SrLa2HfO6 (R-3) by GW (G₀W₀@r2SCAN) → theoretical Eg (direct) 5.922 eV
Al5B2P2As5 (R3m), +3% biaxial strain in the (0001) plane by HSE06 → theoretical Eg (direct) 0.950 eV
Rb2NaCoH6 (P-3m1, no. 164), under +2.4% shear between [0001] and [1-100] by DD-r2SCANH → theoretical Eg (direct) 6.431 eV, optical transition energy (median) 12.08 eV
Ag2GeS3 (Cmc2_1, no. 36), uniaxial strain ∥ [010]: -3.6% by LC-ωPBE → theoretical Eg (direct) 6.889 eV [experiment: unstrained Ag2GeS3 (Cmc21): smallest direct gap = 2.13 eV (powder, UV-vis diffuse reflectance)]
YAB (YAl3B4O12), at 16 GPa by r2SCAN → theoretical Eg (direct) 6.329 eV [experiment: YAl3B4O12 (R32) at ambient pressure: optical gap = 7.5 eV (ultraviolet transmission cutoff)]
Zr4SnS10 (C2/m, no. 12) by r2SCAN+D3(BJ) → theoretical Eg (direct) 1.423 eV
C4H6N6O3 (C2/c), +1.2% biaxial strain in the (001) plane by HSE06+D3 → theoretical Eg (direct) 3.551 eV
Lu6UO12 (R-3) by N12 → theoretical Eg (direct) 1.671 eV